Calculated properties

compound & symmetry & system & expt. & method & remark & result \\
\hline
Pd₄AuCuSn₂ & Pmmm, orthorhombic & - & - & r²SCAN & without LO-TO splitting & highest-frequency Γ mode without LO–TO splitting 193 cm^-1 \\
CdSbO2F & P21/m & -1% uniaxial strain along [010] & - & HSE06+D3 & - & m_e* 1.22 m₀ \\
C₃H₅N₃O₄ & Cc, monoclinic & pressure: 3 GPa & C3H5N3O4 (Cc) at ambient pressure: highest zone-centre phonon = 3142 cm⁻¹ (infrared) & rVV10 & without LO-TO splitting & highest-frequency Γ mode without LO–TO splitting 3275 cm^-1 \\
Cs₂NbBr₄I₂ & I4/mmm, tetragonal & - & - & r²SCAN & - & E_f -1.5 eV/atom \\
ZrS2Br2 & C2/m & - & - & r²SCAN+D3(BJ) & - & E_f -1.5 eV/atom \\
ZnIn₂PbAs₄ & I4̄2m, tetragonal & - & - & PET-OMat-S (machine-learned potential) & - & Voigt–Reuss–Hill shear modulus 24.84 GPa; polycrystalline Young's modulus (Hill) 63.56 GPa; elastic tensor component C11 68.35 GPa; elastic tensor component C12 36.76 GPa; elastic tensor component C13 37.67 GPa; elastic tensor component C33 71.74 GPa \\
RuFeP₂ & P2₁/m, monoclinic & +1% biaxial strain in (001), no Poisson relaxation & - & r²SCAN & - & electronic density of states near the Fermi level (within about 0.2 eV) 0.339 states/eV per atom; electron spin polarization in an energy window around E_F -16.74 %; largest local magnetic moment (spin contribution) 0.632 μB \\
CrV2WN4 & P-6m2 & +3% uniaxial strain along [0001], other dimensions held & - & GGA-PBEsol & - & electronic density of states near the Fermi level (within about 0.2 eV) 0.554 states/eV per atom; E_strain 20.00 meV per atom; uniaxial stress σ (positive in tension) 24.45 GPa \\
Ti₂PdSb₃ & P4̄m2, tetragonal & - & - & PET-OMat-S (machine-learned potential) & - & elastic tensor component C44 35.47 GPa; ν_H 0.339; longitudinal sound speed in the polycrystalline material 4.300 km s⁻¹; aggregate shear-wave velocity V_S 2.122 km s⁻¹; θ_D^el 259.3 K \\
Nb₅WC₃N₃ & P3m1, trigonal & - & - & PET-OMAD-S (machine-learned potential) & - & E_f -0.8 eV/atom \\
Sr₂Ca₂Sb₂Se & I4/mmm, tetragonal & - & - & GLLB-SC & - & m_e* 0.34 m₀ \\
Mo₄TiSe₈Te₂ & P3m1, trigonal & - & - & r²SCAN+rVV10 & - & E_f -0.6 eV/atom \\